Simulation summary

Compound; Space group; Case; Theory; Remark; Result; measured
hcp Pb; -; (10-10)-oriented surface, 14.9 Å thick; DFT (LDA); -; workfunction 3.77 eV; Pb (Fm-3m): work function = 4 eV (value at 0 K)
BaPbAlTaO6; F-43m, cubic; -; DFT-r2SCAN; -; formation enthalpy -2.86 eV atom⁻¹; -
TiNb4AlC2; P-6m2, hexagonal; Pb-on-Al substitution, 1 out of 4; DFT (LDA); doubtful: the cells may differ in a second way, such as a distortion that only some of them made, so their differences needn't come from the stated change; electronic DOS in a window of about ±0.4 eV centered on the Fermi energy 0.703 states/eV per atom; -
Si3As4; P-43m, cubic; -; DFT-PBE; -; K0 58 GPa; -
ordered Ga0.6Al0.4P; R3m, rhombohedral; (11-20)-oriented surface, 3.9 Å thick; DFT-PBEsol; -; "average distance from each atom to its closest neighbor 2.287 angstrom; film thickness measured between the outermost atomic centers 2.354 angstrom; shortest interatomic distance 2.282 angstrom"; -
r-BN; R3m, rhombohedral; 2D sheet, N = 2 layers; non-SCC DFTB+LJ (tight binding); -; calculated E_gap 3.94 eV; BN (R3m): optical gap = 6.15 eV (film, 1 layer, 4 K, deep-UV reflectance contrast)
CoNi3O6; R3, rhombohedral; -; DFT-r2SCAN; doubtful: it includes the strain energy of another functional's geometry; ΔH_mix relative to Ni2O3 (R-3c) and Co2O3 (R-3c) -5.727 meV per atom; -
Pt5HgP; P4/mmm, tetragonal; Ir-on-Pt substitution (12-fold site), 1 out of 20; DFT-r2SCAN; -; substitutional energy 1.25 eV; -
InGa2AlO6; Cm, monoclinic; Co-on-Ga substitution (site 1 of 2), 1 out of 6; DFT-PBEsol; -; "cell parameter a 12.42 angstrom; unit-cell edge length b 3.097 angstrom; unit-cell parameter c 5.928 angstrom; ⟨dNN⟩ (dopant site, 4-fold coordination) 1.857 angstrom; relative change in mean atomic volume 0.129 %"; -
orthorhombic PtSi; Pnma, orthorhombic; (100)-oriented surface, 8.4 Å thick; DFT-PBEsol; -; specific surface energy 1.76 J m⁻²; -
Ba3Zn3P2TeO14; P321; As substituting for P, 1 in 4; DFT-PBE; -; "calculated largest spacing between adjacent energy levels near the Fermi level 2.724 eV; calculated HOMO-LUMO gap 2.724 eV"; -
ZnSiN2; P3m1, trigonal; (11-20)-oriented surface, 7.7 Å thick; MACE-MPA-0+D3(BJ) (machine-learned potential); -; specific surface energy 1.45 J m⁻²; -
cubic GaN; -; (110)-oriented surface, 6.4 Å thick; DFT-PBE; -; CBM depth below vacuum 4.26 eV; GaN (wurtzite, P63mc): electron affinity = 4.1 eV (298 K)
argutite (GeO2); -; -; HSE06@PBE; -; "calculated largest spacing between adjacent energy levels near the Fermi level 2.969 eV; calculated HOMO-LUMO gap 2.969 eV"; optical gap = 5.35 eV (rutile, direct-allowed transition)
NaLaBiI; P4/mmm; neutral I-on-Bi antisite, 32-atom cell, from the pure elements; DFT-PBE; doubtful; ΔEf -0.37 eV; -
Ti3ZrSe7Te; -; 2D sheet; MACE-MPA-0 (machine-learned potential); -; formation enthalpy -1.11 eV atom⁻¹; -
Si3H; -; 2D sheet, Cl-terminated in place of the outermost H; DFT-PBEsol; -; CBM depth below vacuum 4.85 eV; -
rhombohedral KNbO3; -; Ru-on-Nb substitution, 1 out of 7; DFT-r2SCAN; -; substitutional energy 7.09 eV; -
Mg2TiGeO6; R3; Al substituting for Ti, 1 in 4; DFT-PBEsol; -; "M_tot per cell 1 μB; largest local magnetic moment (spin contribution) 0.093 μB"; -
Ni2TlS2; I4/mmm; -; DFT-r2SCAN; -; cell volume per atom 18.2 Å3/atom; volume = 18.36 Å³/atom (diffraction)
orthorhombic NiGe; -; (100)-oriented surface, 10.6 Å thick; DFT-PBEsol; -; workfunction 4.72 eV; -
AgInTe2; R3m, rhombohedral; -; PET-OMAD-S (machine-learned potential); -; formation enthalpy -0.16 eV atom⁻¹; AgInTe2 (I-42d): formation enthalpy = -123 kJ/mol, or -0.3187 eV/atom
GaAl5PSb2As3; Pm, monoclinic; -; vdW-DF-C09; doubtful: it includes the strain energy of another functional's geometry; ΔH_mix relative to GaAl5PAs5 (Pm) and GaAl5PSb5 (Pm) 24.33 meV per atom; -
InSe; R3m, rhombohedral; -; HSE06@PBE; -; calculated E_gap 0.89 eV; band gap = 1.26 eV (γ, single crystal, 300 K, direct)